First-principles data

r2SCAN predicts that HgMgS2 (R3m) (remark: without LO-TO splitting) has a highest optical phonon frequency at Γ of 333 cm-1.

AM05 gives AlIn2N2Sb (Imm2) a calculated band gap of 0.0 eV.

HSE06 predicts that hexagonal CdS has a calculated band gap of 2.3 eV. In experiments on it, the band gap is 2.42 eV (bulk).

r2SCAN gives Ga4Ti5 (P6_3/mcm) ((0001) plane strained biaxially by -0.8%) an atomic volume of 16 Å3/atom. Experiment gives unstrained Ga4Ti5 (P63/mcm) a volume of 16.21 Å³/atom (diffraction).

WC gives AlGa3O6 (Cm) (sheared by +3% between the [100] and [010] axes) an electron effective mass m* of 0.26 m0.

r2SCAN gives chalcopyrite InAgSe2 an atomic volume of 28 Å3/atom. In the lab, it shows a volume of 27.00 Å³/atom (diffraction).

rev-vdW-DF2 gives ScGe2BiSe5 (P3m1) ((0001) plane strained biaxially by +2%) (remark: doubtful) an electronic density of states near the Fermi level (within about 0.2 eV) of 0.185 states/eV per atom.

r2SCAN predicts that Pb2Li7 (Cmmm) has an electronic density of states near the Fermi level (within about 0.4 eV) of 0.168 states/eV per atom.

PBE gives Sr2ZrPbO6 (P4/mmm) (on the lattice of Ba2ZrPbO6) a mean distance to the closest neighbouring atom of 2.291 Å and an average of the 12 shortest interatomic distances from the Sr site of 3.023 Å.

PW91 gives K2SnBr6 (P21/c) (remark: doubtful: it includes the strain energy of another functional's geometry) a formation energy of -1.3 eV atom⁻¹. As measured, it has a formation enthalpy of -1214 kJ/mol (at 298 K, by solution calorimetry).

PBE gives In2BP2As (Imm2) an electron effective mass m* of 0.28 m0.

SevenNet-l3i5 (machine-learned potential) gives GeSi3 (Fmm2) ([001] axis strained uniaxially by -1%) a minimum optical phonon frequency ω_min at the Γ point (imaginary modes negative) of 152.2 cm-1.

PET-MAD-S 1.6 (machine-learned potential) gives NaTl (Fd-3m) (+3% biaxial strain in the (110) plane, other dimensions held) an E(ε) − E(0) of 6.426 meV per atom and a direction-averaged in-plane stress σ_ip (positive for tension) of 1.208 GPa.

PBEsol gives CuY2O4 (I4/mmm) an atomic volume of 12 Å3/atom.

r²SCANh predicts that Cu2O (Pn-3m) (+2.4% biaxial strain in the (111) plane, other dimensions held) has a calculated band gap of 1.4 eV. In experiments on unstrained Cu2O (Pn-3m), the band gap is 2.1 eV (298 K).

PET-OMat-S (machine-learned potential) gives L12 Pd3Mn (Pm-3m) a VRH shear modulus G of 48.70 GPa, an E_Hill of 130.8 GPa, a single-crystal elastic constant C11 of 169.3 GPa, a single-crystal elastic constant C12 of 123.8 GPa, a single-crystal elastic constant C44 of 80.60 GPa and a Poisson's ratio ν_H in the Hill approximation of 0.343.